PBEsol+U+D3(BJ) predicts that Bi2RuVO6 (space group P4/mmm) (at 8 GPa) (remark: doubtful) has an electronic density of states near the Fermi level (within about 0.2 eV) of 0.414 states/eV per atom, a spin polarisation in the vicinity of the Fermi level of 63.97 % and a maximum local spin moment of 1.223 μ_B.
BLYP predicts that CdZnSe2 (space group P3m1) has a cell volume per atom of 28 A^3/atom.
In experiments on WS2 (single layer, P63/mmc), the hole mass is 0.4 m_e (monolayer, film, 110 K, ARPES). DFT (LDA) predicts that 2H-WS2 (space group P63/mmc) has a directional harmonic mean hole mass ⟨1/mh*⟩⁻¹ of 0.685 m_e.
hybrid DFT (HSE06) gives aurous bromide (AuBr) (space group I4_1/amd) (2 GPa) a calculated lowest direct bandgap of 2.008 eV.